DFT results

Within r2SCAN, the orthorhombic Hf2ZrN(010) surface [Cmmm] is found to have a vacuum work function of 3.52 eV. Within the study of a defect in HSE06 (with r2SCAN+rVV10's lattice and size correction), a S vacancy (V(S)) in monoclinic SbAsSeS2 [P2_1/c] is found to have a HSE06 donor charge transition level below the conduction band minimum of 1.85 eV and a depth of the deepest anion vacancy level from the nearest band edge (HSE06) of 0.46 eV. Within r2SCAN, a neutral Zn vacancy in BeZnSi2As4 [I-4] is found to have a vacancy-induced change in total magnetic moment of 0.00 μ_B. cubic SnGe7 [P-43m] was studied in r2SCAN, where its ΔEf equals 0.04 eV/atom. Within r2SCAN, monoclinic barium platinate (BaPtO3) [C2/m] is found to have a bulk modulus of 84 GPa. Within PBEsol, NdThNi4 [P6/mmm] (remark: 4f moments left out) is found to have a magnetization M of 0.00 μ_B/atom. the orthorhombic BaAcSiO3N(111) surface [Pnma] was studied in r2SCAN, where its surface energy σ equals 1.08 J m-2. orthorhombic WMoTe4 [Pmn2_1] was studied in r2SCAN+rVV10, where its mean atomic volume equals 26.2 Å^3/atom. Within r2SCAN+rVV10, the tetragonal KZr4Ge4Sb2Te2(001) surface [I4/mmm] is found to have a vacuum work function of 2.06 eV. NaHgZn2InTe5 [P212121] was studied in r2SCAN+rVV10, where its shear modulus equals 17 GPa and its E-modulus equals 43 GPa. the orthorhombic GaSnTaO6(001) surface [Pbcn] was studied in r2SCAN, where its surface energy σ equals 1.47 J m-2. Within r2SCAN+U, the triclinic CuCrMo2O8(1-11) surface [P-1] (on: cation) is found to have a cation-site H2O adsorption energy of -1.62 eV, a cation-site NH3 adsorption energy of -1.88 eV and an adsorption energy difference (H2O minus NH3) at a metal or metalloid cation site of 0.26 eV. Within r2SCAN+rVV10, cinnabar HgTe [P3121] is found to have a D_calc of 8.84 g cm⁻³, an E_hull (compound itself excluded from the hull) of 9 meV/atom and a cohesive energy of the solid of 1.78 eV/atom. Measurements on HgTe (F-43m) find a density of 8.08 g/cm³ (single crystal, 298 K) and a cohesive energy of 1.6 eV per atom (298 K). Within r2SCAN, the cubic MgTaIrZn(100) surface [F-43m] is found to have a vacuum work function of 3.60 eV. Within HSE06, TaIrGe [Pnma] is found to have a computed bandgap of 0.00 eV. Experiment gives TaIrGe (cubic half-Heusler (LiAlSi-type), F-43m) a band gap of 1.64 eV (ceramic, 300 K, UV-vis diffuse reflectance). Sc11Ti8Sb8Te3 [I4/mmm] was studied in PBEsol, where its mean atomic volume equals 21.1 Å^3/atom.